formula, space group, case, functional, result, measured
monoclinic Cu₂CoB₂O₆, P2₁/c, -, r2SCANh, volume 10 Å³ per atom, volume 9.90 Å³/atom (diffraction)
MnCoAl, I4mm, -, r²SCAN, ρ_calc 6.06 g/cm^3; decomposition energy ΔEd (compound minus competing phases) 29 meV atom⁻¹; cohesive energy of the solid 4.21 eV atom⁻¹; density of states at the Fermi level 0.18 per eV per atom, -
rhombohedral SbSiTe₃, R3̄, "neutral tellurium-site vacancy, in the tellurium-rich limit", r2SCAN+rVV10, formation energy 1.7 eV, -
LaScO3, R-3c, -, r2SCAN+rVV10, volume 13 Å³ per atom, LaScO3 (Pnma): volume 13.31 Å³/atom (diffraction)
monoclinic Ca₂LaTaO₆, Pc, -, r2SCAN+rVV10, ρ_calc 6.10 g/cm^3; decomposition energy ΔEd (compound minus competing phases) -10 meV atom⁻¹; cohesive energy of the solid 6.91 eV atom⁻¹, -
monoclinic ordered AgGaTe₁.₅S₀.₅, C2, -, "the study of doping limits (r2SCAN+rVV10, against HSE06's band edges)", n-type doping limit below the CBM 0.569 eV; p-type pinning level E_pin − E_VBM -0.15 eV, -
Ga2Te5, C2/m, -, HSE06, computed energy gap 1.2 eV, "Ga2Te5 (I4/m): smallest direct gap 1.36 eV (film, optical absorption corrected for scattering)"
Hg7Cd16OsSe16S8, P1, -, r²SCAN, volume 28 Å³ per atom, -
tetragonal Zn₅In₂S₈, I4̄m2, -, r²SCAN, bulk modulus B 59 GPa, -
r-TiAl₂, -, -, r²SCAN, magnetic moment 0.0 μB per atom, -
Ti4NbBi4, I4/m, (110) surface, r²SCAN, energy of fluorine adsorption with the regularized-restored SCAN (r²SCAN) functional -1.656 eV, -
rhombohedral Nd₂Fe₁₅Co₂, R3̄m, -, r²SCAN, formation energy per atom 0.1 eV atom⁻¹, -